Calculated properties

Compound	Symmetry	System	measured	Theory	Volume per atom [Å³ per atom]
Al3As2P	No. 119	+2.25% uniaxial strain along [100]	-	GFN1-xTB (tight binding)	21.7
face-centered cubic Rh	-	-	volume 13.75 Å³/atom (diffraction)	PBE	14.0
strontium zinc germanide SrZn2Ge2	No. 139	-	-	PBEsol	19.8
iridium nickel silicide IrNi3Si4	No. 9	+1.6% uniaxial strain along [001]	-	GFN1-xTB (tight binding)	14.3